DFT results

When PrNi₂Ge₂ in I4/mmm is calculated with DFT-PBE, the bulk modulus is 111 GPa. We ran DFT (r2SCAN) on SrMgMnN₂ in P-3m1 and found that its cell volume per atom is 14.1 Å^3/atom. We ran DFT-PBE on ZrB₂C₂ in Pbam and found that its net magnetization is 0.00 μB/atom. We ran DFT (r2SCAN) on CaBi₂S₄ in R-3m and found that its formation energy is -0.98 eV/atom. We ran DFT-PBE on CaPb in Pm-3m and found that its net magnetization is 0.00 μB/atom. When CaMg₂N₂ (calcium magnesium nitride) in P-3m1 is calculated with r²SCANh, the computed E_g^dir is 3.42 eV, the theoretical density is 2.98 g/cm^3 and the signed distance to the hull of all other phases (positive above) is -51 meV/atom. Experiment gives it a band gap of 3.25 eV (powder, optical reflectance). We ran DFT-PBE on EuMnSi in Pnma and found that its computed energy band gap is 0.00 eV. When BaThO3 in I4/mcm is calculated with hybrid DFT (HSE06), the net magnetization is 0.00 μB/atom. We ran DFT (r2SCAN) on Sc₃Hg₄C in R-3 and found that its formation energy is -0.29 eV/atom. When SrLuCuTe3 in Cmcm is calculated with DFT (r2SCAN), the optical dielectric constant calculated with r2SCAN is 8.10. When LiSrCa in I4mm is calculated with DFT (r2SCAN), the formation energy is 0.02 eV/atom. We ran r²SCAN+U on perovskite sodium iron trifluoride and found that its theoretical density is 3.72 g/cm^3 and its signed distance to the hull of all other phases (positive above) is -2 meV/atom. When HfZrO₄ (HZO) in I-4m2 is calculated with DFT (r2SCAN), the optical dielectric constant calculated with r2SCAN is 4.00. We ran DFT (r2SCAN) on YFe2Si2 in I4/mmm and found that its computed energy band gap is 0.00 eV. When FeCl₃ (iron(III) chloride) in R-3c is calculated with r²SCANh, the maximum magnetic moment on an individual atom is 4.01 μ_B, the magnetization is 0.00 T and the E(lowest non-FM order) − E(FM) is -145 meV per magnetic atom. Experiment gives FeCl3 (R-3) an ordered moment of 4.3 μB (for Fe, 4.2 K). When KNa₂AuO₂ in Ibam is calculated with DFT (r2SCAN), the net magnetization is 0.00 μB/atom. When Fe₂ZnGaAl₄ in Cmmm is calculated with DFT (r2SCAN) (remark: the magnetic order is undecided), the net magnetization is 0.00 μB/atom. When Li₂ThF₆ in P321 is calculated with PBE0, the formation energy is -3.73 eV/atom. We ran DFT (r2SCAN) on Ba₂Eu(BO₃)₂ in C2/m and found that its bulk modulus is 82 GPa. We ran hybrid DFT (HSE06) on Be₃H₄ClF in P1 and found that its signed distance to the hull of all other phases (positive above) is 30 meV/atom. When Cs5Cd2Tl11 in Amm2 is calculated with r²SCAN+rVV10, the theoretical density is 7.76 g/cm^3, the signed distance to the hull of all other phases (positive above) is -23 meV/atom, the cohesive energy is 1.99 eV/atom and the D(E_F) is 0.25 per eV per atom. When Tl5CrCl8 in Cmmm is calculated with r²SCAN+U+rVV10, the net magnetization is 0.00 μB/atom. We ran r²SCAN+rVV10 on 1T-Li₂NiO₂ and found that its theoretical density is 4.24 g/cm^3 and its cohesive energy is 4.45 eV/atom. We ran r²SCAN+rVV10 on Cs2AgMoCl6 in Fm-3m and found that its net magnetization is 0.00 μB/atom.